{"formula": "cubic spinel CuRh₂O₄", "xc": "MACE-MPA-0 (machine-learned potential)", "formation energy [eV atom⁻¹]": -0.81}
{"formula": "orthorhombic Cu₂GaAlSe₄", "sg": "Aem2, No. 39", "case": "under biaxial strain of +2.4% in the (001) plane", "xc": "DFT-PBEsol", "strain energy per atom [meV/atom]": 5.670, "average in-plane normal stress (+ tensile, − compressive) [GPa]": 1.737}
{"formula": "orthorhombic ZrIr₂Si", "sg": "Cmcm, No. 63", "case": "under biaxial strain of -1.5% in the (010) plane", "xc": "PET-OMat-S (machine-learned potential)", "strain energy per atom [meV/atom]": 8.822, "average in-plane normal stress (+ tensile, − compressive) [GPa]": -6.176}
{"formula": "H5PCl2", "sg": "Imm2", "xc": "vdW-DF2", "calculated band gap [eV]": 4.48}
{"formula": "cubic In₄SnSe₄", "sg": "Pa3̄, No. 205", "xc": "DFT-HSE06", "calculated band gap [eV]": 1.62, "experimental value": "band gap 1.6 eV (powder, diffuse reflectance UV-visible spectroscopy)"}
{"formula": "monoclinic Ag₂MnSiSSe₃", "sg": "Cm, No. 8", "xc": "DFT-r2SCAN", "cell volume per atom [Å^3/atom]": 23.9}
{"formula": "tetragonal Zr₂CoPtCu₂Sn₂", "sg": "P4̄m2, No. 115", "xc": "DFT-HSE06", "formation energy [eV atom⁻¹]": -0.46}
{"formula": "trigonal CaZn₂Bi₂", "sg": "P3̄m1, No. 164", "xc": "PET-OMAD-S (machine-learned potential)", "cell volume per atom [Å^3/atom]": 26.7}
{"formula": "tetragonal Co₂AgCu₃", "sg": "P4/mmm, No. 123", "xc": "DFT-PBEsol", "mean density of states in a window of roughly ±0.2 eV centred on EF [states/eV per atom]": 0.911, "spin polarization near the Fermi level [%]": -70.19, "largest on-site spin moment [μB]": 1.634}
{"formula": "orthorhombic CsYHgSe₃", "sg": "Cmcm, No. 63", "case": "+1.5% uniaxial strain parallel to [010]", "xc": "DFT-HSE06", "calculated band gap [eV]": 2.34, "experimental value": "unstrained CsYHgSe3 (Cmcm): band gap 2.54 eV (single crystal, (001) face, single-crystal optical absorption)"}
{"formula": "trigonal In₇GaSe₅S₃", "sg": "P3m1, No. 156", "xc": "r2SCAN+rVV10", "remark": "doubtful: it includes the strain energy of another functional's geometry", "formation energy [eV atom⁻¹]": -0.66}
{"formula": "cubic LiTaOsSn", "sg": "F4̄3m, No. 216", "xc": "optB88-vdW", "formation energy [eV atom⁻¹]": -0.30}